LuAuGe (space group P63mc), +1.5% uniaxial strain along [11-20] by MS2 → E(ε) − E(0) 1.490 meV/atom, σ (uniaxial, tension positive) 1.879 GPa
Hg₄SSe₂Te (space group P3m1, #156) by Stillinger-Weber (force field) → single-crystal elastic constant C44 16.55 GPa, ν_VRH 0.348, speed of sound (longitudinal, polycrystalline) 3.014 km/s, isotropic aggregate V_S 1.457 km/s, Debye temperature derived from elastic moduli 159.4 K
cinnabar-type HgSe, under biaxial strain of +2.25% in the (0001) plane, other dimensions fixed by PET-MAD-S 1.6+D3(BJ) (machine-learned potential) (remark: without LO-TO splitting) → highest-frequency Γ mode without LO–TO splitting 228 1/cm; vs measured: unstrained HgSe (F-43m): highest zone-centre phonon = 132 cm⁻¹ (far-infrared reflectivity)
NbV₂MoS₆ (space group R3, #146), (0001) plane strained biaxially by +1% by BLYP (remark: doubtful: it relaxed to a cell whose proportions differ from the given one's by over 8%) → D(E) averaged from about 0.2 eV below to about 0.2 eV above E_F 0.645 states/eV per atom, DOS spin polarization near E_F 46.12 %, maximum atom-resolved spin moment 1.938 μB, E(ε) − E(0) 0.341 meV/atom, avg. in-plane stress (+ = tension) 0.679 GPa
W₃Ag (space group P2/m, #10) by PET-OMAD-S (machine-learned potential) (remark: without LO-TO splitting) → highest-frequency Γ mode without LO–TO splitting 219 1/cm
BC2N (space group P2221), -0.8% biaxial strain in the (010) plane by GGA-PBEsol → E(ε) − E(0) 2.457 meV/atom, avg. in-plane stress (+ = tension) -8.089 GPa
Ag₂Bi (space group P6/mmm, #191) by PBE+D3(BJ) → D(E) averaged from about 0.2 eV below to about 0.2 eV above E_F 0.386 states/eV per atom, mean Fermi speed 8.926 10⁵ m/s
Al₇P₃As₄ (space group C2, #5), (001) plane strained biaxially by -2% by GGA-PBE → harmonic mean of the directional hole effective masses 0.291 mₑ, E(ε) − E(0) 7.928 meV/atom, avg. in-plane stress (+ = tension) -2.852 GPa